OsW2B2 (Immm) / r²SCAN / modulus of rigidity 177.3 GPa / modulus of elasticity 456 GPa
Cr5Lu7O18 (P21/c) / r²SCAN+U / maximum local moment m_max 2.38 μ_B / volume magnetization μ0M 0.00 T / energy of the lowest non-ferromagnetic order relative to the ferromagnetic state -16 meV per magnetic atom
tetragonal dimanganese arsenide / PBE / maximum local moment m_max 3.11 μ_B / volume magnetization μ0M 0.00 T / magnitude of the spin polarisation of the Fermi-level density of states 0.0 % / energy of the lowest non-ferromagnetic order relative to the ferromagnetic state -77.2 meV per magnetic atom; vs measured: ordered moment 3.5 μB (tetragonal, for Mn, 290 K, Mn II site)
BeNi2Si (P21) / r²SCAN / volume 10.0 Å³ per atom
InAg3K2Te4 (P42/nnm) / HSEsol / calculated direct gap Eg^dir 1.33 eV / calculated band gap with SOC 1.08 eV / crystal density 5.67 g/cm^3 / energy above the convex hull of competing phases 15 meV atom⁻¹
sodium borohydride (NaBH4) (P63mc) / PBE / volume 10.3 Å³ per atom
NiLaO3 (R-3c) / r²SCAN / formation energy per atom -2.49 eV per atom
BeLiN (R3m) / r²SCAN+rVV10 / crystal density 2.06 g/cm^3 / energy of cohesion 4.42 eV per atom
CdS2O6 (R-3) / HSE06 / calculated direct gap Eg^dir 5.43 eV
double perovskite barium magnesium rhenium oxide / r²SCAN / ΔE for O2 release 6.76 eV per molecule / weight fraction released as O2 in the first step 8.3 %
barium zincate (BaZnO2) (P3121) / r²SCAN / volume 16.8 Å³ per atom; vs measured: volume 17.00 Å³/atom (diffraction)
CaRh6As4 (P-6m2) / the RPA on formation and cohesion (on PBEsol's orbitals) (remark: from grey As) / ΔEf^RPA -0.67 eV per atom
Ni2Li3F9 (P1) / r²SCAN+U / maximum local moment m_max 1.62 μ_B / volume magnetization μ0M 0.17 T / energy of the lowest non-ferromagnetic order relative to the ferromagnetic state 1 meV per magnetic atom
LaOS (Cmce) / HSE06 / formation energy per atom -2.78 eV per atom
CoCaO2 (Fd-3m) / r²SCAN / crystal density 4.77 g/cm^3 / energy above the convex hull of competing phases 124 meV atom⁻¹ / energy of cohesion 5.20 eV per atom
PdMgGd (P-62m) / PBE / volume 22.4 Å³ per atom; vs measured: volume 21.88 Å³/atom (diffraction)
TaTiAlO6 (P2) / r²SCAN / crystal density 6.39 g/cm^3 / energy of cohesion 6.91 eV per atom
MnCuRb2Br6 (P4/mnc) / r²SCAN+U+rVV10 / calculated VBM–CBM gap 0.21 eV
Ni2CaSi (P63/mmc) / r²SCAN / volume 16.7 Å³ per atom; vs measured: volume 17.16 Å³/atom (diffraction)
VMnLiO4 (Cmcm) / r²SCAN / calculated direct gap Eg^dir 1.88 eV
CH3BF2 (P21/m) / r²SCAN+D4 / lattice energy 32.0 kJ/mol
Ba2Cu2CdS4 (P-4m2) / r²SCAN / crystal density 5.31 g/cm^3 / energy of cohesion 4.04 eV per atom
KOH·3H2O (Amm2) / r²SCAN+rVV10 / volume 9.0 Å³ per atom
cubic CsMnF3 (Pm-3m) / G0W0 from HSE06 / minimum direct quasiparticle gap within a single spin channel (G_0W_0, HSE06 starting point) 8.33 eV / exchange splitting of the conduction band minimum from G0W0 on top of HSE06 0.00 eV / G₀W₀(HSE06) fundamental gap 8.30 eV / energy separation between spin-up and spin-down valence band maxima from one-shot GW on HSE06 0.00 eV